First-principles data

Q: What does DFT-PBEsol give for a palladium substitutional on cobalt ($\mathrm{Pd_{Co}}$) (12-fold site) in PtCo$_3$Si$_4$ (platinum cobalt silicide) (Amm2) (site fraction 1/12)?
A: The lattice parameter a is 3.242 Å, the length of lattice vector b is 6.115 Å, the c lattice constant is 9.691 Å, the mean dopant-site bond length (CN = 12) is 2.699 Å and the change in average atomic volume is 2.199 %.

Q: What does DFT-PBE give for a carbon substitutional on nitrogen ($\mathrm{C_{N}}$) (site 1 of 3) in ordered Sc$_{0.875}$In$_{0.125}$N (C2/m) (with 6.25% carbon)?
A: The lattice parameter a is 11.14 Å, the length of lattice vector b is 6.419 Å, the c lattice constant is 5.584 Å, the mean dopant-site bond length (CN = 6) is 2.284 Å and the change in average atomic volume is 0.725 %.

Task: estimate the DFT-r2SCAN result for an antimony substitutional on tellurium ($\mathrm{Sb_{Te}}$) (next to 3 Au and 1 In) in AuInTe$_2$ (gold indium telluride) (R3m) (site fraction 1/14).
Answer: lattice parameter a 4.568 Å, c lattice constant 22.66 Å, mean dopant-site bond length (CN = 4) 2.639 Å and change in average atomic volume 0.285 %

Q: What does DFT-PBE give for Sc$_5$InN$_6$ (scandium indium nitride) (Cmmm)?
A: The lattice parameter a is 4.551 Å, the length of lattice vector b is 13.67 Å, the c lattice constant is 4.551 Å, the mass per unit volume is 4.968 g/cm^3, the mean distance to the closest neighbouring atom is 2.244 Å and the shortest interatomic distance is 2.193 Å.

Q: What does DFT-r2SCAN give for a zirconium substitutional on titanium ($\mathrm{Zr_{Ti}}$) in TiSi (titanium silicide) (Cmmm) (site fraction 1/16)?
A: The lattice parameter a is 3.655 Å, the length of lattice vector b is 4.221 Å, the c lattice constant is 3.805 Å, the mean dopant-site bond length (CN = 12) is 2.837 Å and the change in average atomic volume is 1.748 %.

Task: estimate the DFT-PBE result for Cs2Rb2Cl3Br (Pmm2) (under +0.8% of biaxial strain in the (100) plane ({110} on the underlying tetragonal axes)).
Answer: lattice parameter a 5.834 Å, length of lattice vector b 5.921 Å and c lattice constant 8.395 Å

Task: estimate the DFT (LDA) result for ZrAs$_2$ (zirconium arsenide) (Pnma).
Answer: lattice parameter a 6.730 Å, length of lattice vector b 3.647 Å and c lattice constant 8.966 Å
Measurements on ZrAs2 (Pnma) find a = 6.801, b = 3.689, c = 9.027 Å (diffraction, on the paper's own axes).

Q: What does PBE+D3(BJ) give for a vanadium substitutional on tungsten in Mo$_2$WS$_5$Se (P3m1) (site fraction 1/4)?
A: The lattice parameter a is 3.179 Å, the c lattice constant is 17.90 Å, the mean dopant-site bond length (CN = 6) is 2.359 Å and the change in average atomic volume is -1.144 %.

Q: What does DFT-PBEsol give for HfSiC$_2$ (P3m1)?
A: The lattice parameter a is 3.301 Å and the c lattice constant is 16.49 Å.

Q: What does DFT-PBE give for a silver substitutional on palladium ($\mathrm{Ag_{Pd}}$) in intermetallic PdPb$_2$ (I4/mcm) (site fraction 1/8)?
A: The lattice parameter a is 7.076 Å, the c lattice constant is 5.915 Å, the mean dopant-site bond length (CN = 10) is 3.068 Å and the change in average atomic volume is 1.349 %.

Q: What does DFT-PBEsol give for SrRuO3 (I4/mcm)?
A: The lattice parameter a is 5.489 Å, the c lattice constant is 7.910 Å, the mass per unit volume is 6.597 g/cm^3, the mean distance to the closest neighbouring atom is 2.086 Å and the mean separation ⟨d⟩ between ruthenium and its 6 closest neighbors is 1.975 Å.
Experimentally, SrRuO3 (orthorhombic, Pnma) has a density of 6.484 g/cm³.

Q: What does DFT-PBEsol give for Co substituting for Pt in BaPtSi3 (I4mm) (1 in 5)?
A: The lattice parameter a is 4.352 Å, the c lattice constant is 9.955 Å, the mean dopant-site bond length (CN = 5) is 2.305 Å and the change in average atomic volume is -1.653 %.

Q: What does DFT-PBEsol give for a gallium substitutional on germanium ($\mathrm{Ga_{Ge}}$) in Na$_2$GeO$_3$ (Cmc2$_1$) (site fraction 1/6)?
A: The lattice parameter a is 10.82 Å, the length of lattice vector b is 6.314 Å, the c lattice constant is 4.937 Å, the mean dopant-site bond length (CN = 4) is 1.847 Å and the change in average atomic volume is 0.752 %.

Task: estimate the DFT-PBEsol result for InAlPAs (Cc).
Answer: lattice parameter a 8.167 Å, length of lattice vector b 8.166 Å, c lattice constant 7.037 Å, mass per unit volume 4.288 g/cm^3, mean distance to the closest neighbouring atom 2.438 Å and lattice parameter β (conventional cell) 125.2 deg

Task: estimate the DFT-r2SCAN result for a silicon substitutional on phosphorus ($\mathrm{Si_{P}}$) (4-fold site) in gamma-P$_3$N$_5$ (with 8.33% silicon).
Answer: lattice parameter a 2.624 Å, length of lattice vector b 12.90 Å, c lattice constant 4.440 Å, mean dopant-site bond length (CN = 4) 1.695 Å and change in average atomic volume 0.961 %

Task: estimate the DFT-PBE result for ordered Zr$_{0.6}$Ti$_{0.4}$N (R$\bar{3}$m).
Answer: lattice parameter a 3.166 Å and c lattice constant 38.52 Å

Task: estimate the DFT-PBE result for a lutetium substitutional on scandium ($\mathrm{Lu_{Sc}}$) in intermetallic ScCd$_3$ (P6$_3$/mmc) (site fraction 1/6).
Answer: lattice parameter a 6.421 Å, c lattice constant 4.915 Å, mean dopant-site bond length (CN = 12) 3.171 Å and change in average atomic volume 0.980 %

Q: What does DFT-PBE give for Cd substituting for In (site 3 of 6) in In6As5Sb (Pm) (16.7% Cd)?
A: The lattice parameter a is 7.683 Å, the length of lattice vector b is 4.381 Å, the c lattice constant is 10.88 Å, the mean dopant-site bond length (CN = 4) is 2.676 Å and the change in average atomic volume is -0.598 %.

Task: estimate the DFT-PBE result for an indium substitutional on lead ($\mathrm{In_{Pb}}$) in ScPb$_2$TaO$_6$ (scandium lead tantalum oxide) (Amm2) (site fraction 1/6).
Answer: lattice parameter a 8.148 Å, length of lattice vector b 5.845 Å, c lattice constant 5.966 Å, mean dopant-site bond length (CN = 3) 2.265 Å and change in average atomic volume -0.077 %

Task: estimate the r²SCAN+D3(BJ) result for an arsenic substitutional on selenium ($\mathrm{As_{Se}}$) in Hf$_2$ZrS$_4$Se$_2$ (C2/m) (with 25% arsenic).
Answer: lattice parameter a 13.38 Å, length of lattice vector b 3.653 Å, c lattice constant 8.727 Å, mean dopant-site bond length (CN = 3) 2.668 Å and change in average atomic volume -1.723 %

Q: What does DFT-PBEsol give for Cu substituting for Zn (site 1 of 3) in Hg2Zn3S2Te3 (Cm) (1 in 9)?
A: The lattice parameter a is 7.258 Å, the length of lattice vector b is 4.199 Å, the c lattice constant is 17.62 Å, the mean dopant-site bond length (CN = 4) is 2.514 Å and the change in average atomic volume is -1.276 %.

Task: estimate the DFT-PBEsol result for EuGe2-type CaSi$_2$ (P$\bar{3}$m1).
Answer: lattice parameter a 3.875 Å, c lattice constant 4.793 Å, mass per unit volume 2.564 g/cm^3, mean distance to the closest neighbouring atom 2.586 Å and shortest interatomic distance 2.382 Å
As measured, it has a = 3.85, c = 5.2 Å (diffraction). As measured, CaSi2 (C12, R-3m) has a density of 2.5 g/cm³.

Q: What does DFT-PBE give for Ni3Al4 (C2/m)?
A: The lattice parameter a is 11.41 Å, the length of lattice vector b is 3.884 Å, the c lattice constant is 4.798 Å, the mass per unit volume is 4.657 g/cm^3, the mean distance to the closest neighbouring atom is 2.417 Å and the lattice parameter β (conventional cell) is 107.7 deg.

Task: estimate the DFT-PBEsol result for a sheet of Ge5SiP6.
Answer: lattice parameter a 3.599 Å, length of lattice vector b 10.68 Å, mean distance to the closest neighbouring atom 2.327 Å, z$_{max}$ − z$_{min}$ of the atomic positions 4.875 Å and mean separation ⟨d⟩ between silicon and its 4 closest neighbors 2.311 Å

Task: estimate the DFT-PBE result for a gallium substitutional on silicon ($\mathrm{Ga_{Si}}$) (site 4 of 6) in GeSi$_{11}$ (P1) (site fraction 1/33).
Answer: lattice parameter a 5.502 Å, length of lattice vector b 6.742 Å, c lattice constant 7.785 Å, mean dopant-site bond length (CN = 4) 2.427 Å and change in average atomic volume 0.560 %

Q: What does DFT-PBE give for ZrMoTe$_8$ (zirconium molybdenum telluride) (P422)?
A: The lattice parameter a is 6.566 Å, the c lattice constant is 7.028 Å, the mass per unit volume is 6.620 g/cm^3, the mean distance to the closest neighbouring atom is 2.869 Å and the shortest interatomic distance is 2.857 Å.

Q: What does DFT-PBE give for KNaPbP2 (P-4m2)?
A: The lattice parameter a is 4.596 Å, the c lattice constant is 7.795 Å, the mass per unit volume is 3.341 g/cm^3, the mean distance to the closest neighbouring atom is 2.882 Å and the mean separation ⟨d⟩ between phosphorus and its 4 closest neighbors is 2.786 Å.

Q: What does DFT-r2SCAN give for NaCl-type InP?
A: The lattice parameter a is 5.495 Å.

Task: estimate the DFT-PBEsol result for intermetallic CoAgCu$_3$ (Imm2).
Answer: lattice parameter a 2.586 Å, length of lattice vector b 3.608 Å, c lattice constant 13.17 Å, mass per unit volume 9.661 g/cm^3, mean distance to the closest neighbouring atom 2.493 Å and shortest interatomic distance 2.449 Å

Q: What does DFT-r2SCAN give for RbCOF3 (P21/c)?
A: The lattice parameter a is 5.689 Å, the length of lattice vector b is 7.345 Å and the c lattice constant is 8.890 Å.

Q: What does DFT-PBEsol give for Hf substituting for Zr in Zr2Ir (I4/mcm) (1 in 16)?
A: The lattice parameter a is 6.458 Å, the c lattice constant is 5.644 Å, the mean dopant-site bond length (CN = 15) is 3.226 Å and the change in average atomic volume is -0.114 %.

Q: What does DFT-PBE give for spinel Co$_2$SiO$_4$?
A: The lattice parameter a is 8.157 Å.
When it is measured, a = 8.138 Å (γ (spinel), 300 K, X-ray diffraction).